Compound  Symmetry  experimental value  Theory  Remark  top zone-centre optical mode [1/cm]
KTe₃Tl  Imm2  -  r2SCAN+rVV10  without LO-TO splitting  144
BrCl₂La  P2₁/m  -  r2SCAN+rVV10  without LO-TO splitting  240
RbBr3  R-3m  -  r²SCAN  without LO-TO splitting  170
Mg3Ga2N4  P-3m1  -  r²SCAN  without LO-TO splitting  770
Ag₂O₈Sr₅  I4/mmm  -  r²SCAN  without LO-TO splitting  556
calcium zirconium hexafluoride  Cmme  CaZrF6 (Fm-3m): highest zone-centre phonon = 637 cm⁻¹ (powder, 295 K, micro-Raman)  r²SCAN  without LO-TO splitting  594
boron nitride  P6₃/mmc  highest zone-centre phonon = 1367 cm⁻¹ (hexagonal, AA' stacking, infrared spectroscopy)  r²SCAN  without LO-TO splitting  1369
K2Te3  Pnma  -  r²SCAN  without LO-TO splitting  158